DFT results

| crystal | space group | system | method | remark | result | experiment |
|---|---|---|---|---|---|---|
| Ba₂AuGa₃Ge₄ | P4̄m2 | neutral Au on the Ga site (5-fold site), 40-atom cell, from the pure elements | r2SCAN | - | ΔEf -0.5 eV | - |
| Rb₅H₃Cl₂ | C2/m | (010) face, 6.5 Å film | vdW-DF-cx | doubtful: the pseudopotential, basis or grid may have caused an error | calculated smallest valence-to-conduction band gap at the same k-point 3.153 eV | - |
| NiBi2 | Pa-3 | (110) surface, 4.6 Å film | PBEsol | - | surface formation energy 0.4 J m⁻² | - |
| IrNi₇ | Fm3̄m | Ru-for-Ir substitution, 1 in 4 | r2SCAN | doubtful | total spin magnetic moment of the cell 25.17 Bohr magnetons | - |
| B₆P₅As | Cm | neutral P vacancy (site 1 of 5), 24-atom cell, from the pure elements | PBEsol | doubtful: the cell, or its vacuum, may be too small for this result | ΔEf 4.8 eV | - |
| CdZnSi₂As₄ | I4̄ | Hg-for-Zn substitution, 1 in 8 | r2SCAN | - | unit-cell parameter a 5.772 Å; cell length c 10.97 Å; average nearest-neighbor distance at the 4-coordinate dopant site 2.631 Å; volumetric strain based on volume per atom 0.712 % | - |
| WPtNi | I4mm | (110) face, 9.6 Å film | vdW-DF3-opt2 | - | calculated band-gap energy 0.0 eV | - |
| CsNiF3 | R3m | - | r2SCAN | - | largest on-site spin moment 1.738 Bohr magnetons | CsNiF3 (P63/mmc): ordered moment = 2.26 μB (for Ni, neutron diffraction) |
| ScHfAg | Pnma | (001) face, 18.1 Å film | HSE03 | - | calculated band-gap energy 0.0 eV | - |
| Ru3Co7Cu4 | P3m1 | - | AM05 | doubtful: it includes the strain energy of another functional's geometry | formation energy 0.1 eV per atom | - |
| Ta₄FePt | P4/mcc | (101) face, 5.9 Å film | HSE06 | - | E_vac − EF 4.3 eV | - |
| indium monoselenide (InSe) | - | sheet | PBEsol | - | conduction band minimum below the vacuum level 4.3 eV | - |
| CaMnIrGe₂ | I4̄m2 | - | LDA | doubtful: it includes the strain energy of another functional's geometry | formation energy -0.5 eV per atom | - |
| Y₇LuAsP₃Te₄ | C2 | middle pair | HSE12 | doubtful: it includes the strain energy of another functional's geometry | E_int of the pair (< 0 for attraction) -0.004 eV | - |
| ScInF₄ | P1̄ | Ti-for-Sc substitution, 1 in 6 | r2SCAN | - | substitution energy E_sub 2.3 eV | - |
| ZnHfN2 | I-42d | neutral N vacancy, 32-atom cell, from the pure elements | r2SCAN+rVV10 | doubtful: it includes the strain energy of another functional's geometry | ΔEf 4.1 eV | - |
| ZrNiGe half-Heusler | - | (110) face, 4.1 Å film | rVV10 | - | ionization potential 4.2 eV | - |
| L12 PtCu₃ | - | Fe-for-Pt substitution, 1 in 8 | PBEsol | - | substitution energy E_sub 1.3 eV | - |
| Fe3C | P6322 | neutral C vacancy, 24-atom cell | PBEsol | - | density of states N(E) averaged over approximately EF ± 0.4 eV 0.901 states/eV per atom; spin polarization ratio near the Fermi energy -27.75 %; total spin magnetic moment of the cell 33.53 Bohr magnetons; largest on-site spin moment 2.092 Bohr magnetons | - |
| SrVZnF₆ | P312 | - | HSE06 | - | total magnetic moment per atom 0.3 μB per atom | - |
| Mg2Pd3Zn4 | C2/m | (100) surface, 8.3 Å film | MACE-MPA-0 (machine-learned potential) | - | surface formation energy 1.2 J m⁻² | - |
| Ti₃Cr₂Si₃ | P6₃/mcm | Hf-for-Ti substitution, 1 in 12 | r2SCAN | - | density of states N(E) averaged over approximately EF ± 0.4 eV 0.685 states/eV per atom | - |
| La₆CO₅ | C2/m | neutral La vacancy (site 2 of 2), 36-atom cell, from the pure elements | SevenNet-0 (machine-learned potential) | - | ΔEf 1.5 eV | - |
| Pb₃Sn₂Se₂Te₃ | C2/m | - | r2SCAN | - | formation energy -0.5 eV per atom | - |